DFT results

According to PET-OMat-S (machine-learned potential), Ag6PdMg (space group Fmmm) has a volume of 17 Å³ per atom. According to PET-OMat-S (machine-learned potential), a (110) slab of BiAgMg (space group F-43m) (21.1 Å thick film) has a surface energy of 0.5 J/m². At the r2SCAN+SOC level, a gold atom occupying a tantalum lattice site (Au_Ta) (6-fold site) in AlTa4C3 MAX phase (12.5% Au doping) shows a density of states within about 0.4 eV of the Fermi level of 0.303 states/eV per atom. According to HSE06, a (001) slab of CuAg4 (~9 Å thick ({111} of the parent cubic lattice)) has a work function of 4.4 eV. At the r2SCAN+D3(BJ)-ATM level, a bismuth atom occupying a tellurium lattice site (Bi_Te) in LaCsTe2 (space group R-3m) (sublattice concentration 1/14) shows a net spin moment of the cell of 1 μB and a largest spin moment on one atom of 0.483 μB. According to MVS, H substituting for O (3-fold site) in InGaZnO4 (space group Cmcm) (4.17% H) has a computed widest gap near the Fermi level of 2.182 eV and a computed gap between filled and empty levels of 0.000 eV. Experiment gives undoped InGaZnO4 (R-3m) a band gap of 3.27 eV (powder, optical gap). According to LDA+SOC, a (110) slab of AlFeRuTi (space group F-43m) (4.2 Å thick film) has a work function of 4.7 eV. According to PBEsol, a (10-10) slab of Fe3CrNb2 (space group P63/mmc) (12.5 Å thick film) has a magnetic moment of 0.5 μB per atom.